First-principles data

Ta<sub>3</sub>NbN<sub>4</sub> (Pmm2, No. 25) by PET-OMat-S (machine-learned potential) => average volume per atom 10.8 Å3/atom
antiferrodistortive strontium titanium trioxide by DFT-PBE => ΔH<sub>f</sub> -3.14 eV atom⁻¹ [observed: SrTiO3 (Pm-3m): formation enthalpy -1671 kJ/mol (298 K, Kubaschewski's thermochemical tables)]
w-boron nitride (P6<sub>3</sub>mc, No. 186), ε<sub>biax</sub> = +1.5% in the (0001) plane by DFT-PBE => average volume per atom 6.1 Å3/atom [observed: unstrained BN (F-43m): volume 5.91 Å³/atom (diffraction)]
Zn4C3 (R-3m) by DFT (LDA) (remark: doubtful: it includes the strain energy of another functional's geometry) => ΔH<sub>f</sub> 1.27 eV atom⁻¹
RuIn<sub>3</sub> (P4<sub>2</sub>/mnm, No. 136), +3% uniaxial strain parallel to [110] by DFT-PBE => lattice parameter a 7.189 Å, cell length c 7.252 Å, density 7.900 g/cm3, mean distance to the closest neighbouring atom 2.709 Å, min. Ru–1NN distance 2.686 Å, d<sub>max</sub> from Ru to its first coordination shell 3.204 Å [observed: unstrained RuIn3 (P42/mnm): a = 7.003, c = 7.247 Å (diffraction)]
RuNbN2 (P4/mmm), on the lattice of TaNbN2 by DFT-PBEsol => electronic density of states near the Fermi level (within about 0.2 eV) 0.607 states/eV per atom, Fermi velocity averaged over the Fermi surface 3.778 10⁵ m/s
VFeC (P3m1, No. 156), external pressure of 8 GPa by DFT-PBEsol => net magnetic moment μ 0.23 μB/atom
Pt<sub>2</sub>GeSi (P4/mmm, No. 123), external pressure of 8 GPa by DFT-PBE (remark: doubtful) => cell length c 6.703 Å
Co<sub>2</sub>NiSi<sub>6</sub> (P-3m1, No. 164), ε<sub>biax</sub> = -0.5% in the (0001) plane by DFT-PBEsol => average volume per atom 12.5 Å3/atom
GaAlN<sub>2</sub> (P3m1, No. 156), ε<sub>biax</sub> = -0.8% in the (0001) plane by DFT-PBEsol => CBM effective mass 0.26 m0
GeWO<sub>5</sub> (Pmma, No. 51), +1.5% uniaxial strain parallel to [100] by DFT-PBEsol (remark: doubtful) => electronic density of states near the Fermi level (within about 0.4 eV) 0.176 states/eV per atom
Hf<sub>2</sub>SnO<sub>6</sub> (P-3m1, No. 164), in the Hf<sub>2</sub>TiO<sub>6</sub> lattice by DFT-PBE => computed min. direct gap 3.269 eV
AuBiH<sub>4</sub> (Cmmm, No. 65) by PBE+D3(BJ) => electronic density of states near the Fermi level (within about 0.2 eV) 0.248 states/eV per atom
copper (Fm-3m, No. 225) by DFT-PBE => electronic density of states near the Fermi level (within about 0.2 eV) 0.307 states/eV per atom, Fermi velocity averaged over the Fermi surface 10.79 10⁵ m/s, shear modulus (VRH average) 51.50 GPa, modulus of elasticity (Hill average) 137.9 GPa, C11 177.8 GPa, C12 124.3 GPa [observed: shear modulus 48.3 GPa (fcc), Young's modulus 124 GPa (wire), C11 168 GPa (single crystal, 300 K), C12 122.1 GPa (fcc)]
Fe<sub>5</sub>SiC<sub>2</sub> (Fmm2, No. 42) by DFT-PBE => largest local magnetic moment (spin contribution) 1.470 μ_B
Pb<sub>3</sub>Hf<sub>2</sub>SnO<sub>9</sub> (Cm, No. 8) by DFT-r2SCAN (remark: doubtful) => CBM effective mass 0.36 m0
Ga<sub>6</sub>Al<sub>2</sub>N<sub>7</sub>P (Cm, No. 8) by DFT-PBE => avg. 1NN shell distance (Ga site) 2.020 Å
PtPd<sub>2</sub>NiGe<sub>4</sub> (Pm, No. 6), ε<sub>biax</sub> = -2.25% in the (001) plane by DFT-PBE => d<sub>max</sub> from Ni to its first coordination shell 2.565 Å, strain perpendicular to the (001) plane 2.834 %
Co2NiCu (Pmm2), -3.6% biaxial strain in the (001) plane by DFT-r2SCAN => electronic density of states near the Fermi level (within about 0.2 eV) 0.870 states/eV per atom, Fermi velocity averaged over the Fermi surface 3.082 10⁵ m/s, spin polarization around the Fermi energy -68.99 %, largest local magnetic moment (spin contribution) 1.886 μ_B, strain energy 32.92 meV per atom, average in-plane stress (tensile positive) -13.68 GPa
Sc2SeTe2 (Cm) by PBE+D3(BJ) (remark: doubtful) => electronic density of states near the Fermi level (within about 0.2 eV) 0.240 states/eV per atom
barium silicide (I4/mmm, No. 139) by PET-OMat-S (machine-learned potential) => average volume per atom 24.3 Å3/atom [observed: BaSi2 (P-3m1): volume 25.20 Å³/atom (diffraction)]
cobalt distannide (I4/mcm, No. 140), biaxially strained by +3% in the (001) plane, cell otherwise fixed by PET-OMat-S (machine-learned potential) (remark: without LO-TO splitting) => highest phonon wavenumber at q = 0 (without LO–TO splitting) 193 cm⁻¹
tetragonal perovskite strontium tin oxide, external pressure of 2.5 GPa by DFT-r2SCAN => density 6.438 g/cm3, mean distance to the closest neighbouring atom 2.154 Å, minimum nearest-neighbour distance for Sn 2.043 Å [observed: SrSnO3 (perovskite, Pnma) at ambient pressure: density 6.434 g/cm³ (from unit-cell volume)]
In6Se5S, sheet, +1.2% biaxial strain in its plane by PET-MAD-S 1.6 (machine-learned potential) => strain energy 2.151 meV per atom, average in-plane stress (tensile positive) 0.805 N/m
SnSi<sub>4</sub>C<sub>5</sub> (R3m, No. 160), under +0.75% shear between [1-100] and [0001] by GFN1-xTB (tight binding) => CBM effective mass 0.67 m0
beta-LiPb (Pm-3m) by PBE+D3(BJ) (remark: doubtful: the k-mesh, or the interpolation on it, may be too coarse) => electronic density of states near the Fermi level (within about 0.4 eV) 0.373 states/eV per atom
Mg<sub>4</sub>SeTe<sub>3</sub> (P3m1, No. 156), ε<sub>biax</sub> = -1.5% in the (0001) plane by DFT (LDA) => static dielectric constant ε<sub>0</sub> 7.8
B<sub>2</sub>AsSb (R3m, No. 160), -1% uniaxial strain parallel to [0001] by optB88-vdW => average volume per atom 16.2 Å3/atom
gadolinium orthotantalate (P2/c, No. 13), ε<sub>biax</sub> = +2% in the (001) plane by DFT-PBEsol => net magnetic moment μ 1.17 μB/atom [observed: unstrained GdTaO4 (C2/c): saturation moment per atom 1.147 μB (powder, saturating magnetisation at 2 K and 9 T)]
Ba<sub>3</sub>WSe<sub>6</sub> (Fm-3m, No. 225) by DFT-r2SCAN => ΔH<sub>f</sub> -1.29 eV atom⁻¹
pyrite-type osmium diselenide, ε<sub>biax</sub> = -3.6% in the (001) plane by DFT-PBEsol => density 11.65 g/cm3, mean distance to the closest neighbouring atom 2.407 Å, min. Os–1NN distance 2.407 Å, d<sub>max</sub> from Os to its first coordination shell 2.457 Å, strain perpendicular to the (001) plane 1.731 %
Sc<sub>3</sub>InGa<sub>2</sub>N<sub>6</sub> (C2, No. 5) by DFT (LDA) => CBM effective mass 0.52 m0